DFT (PBE) run on Cs3Bi (Fm-3m) finished: magnetic moment per atom = 0.00 μB/atom
r2SCAN+U run on K2V3O8 fresnoite finished: V/N = 16.0 Å3/atom
r2SCAN meta-GGA run on Ba2FeOsO6 (P63mc) finished: V/N = 13.7 Å3/atom
r2SCAN+D4 run on Hg3(AsF6)2 (C2/m) finished: V/N = 16.3 Å3/atom; vs measured: Hg3(AsF6)2 (P21/c): volume = 16.97 Å³/atom (diffraction)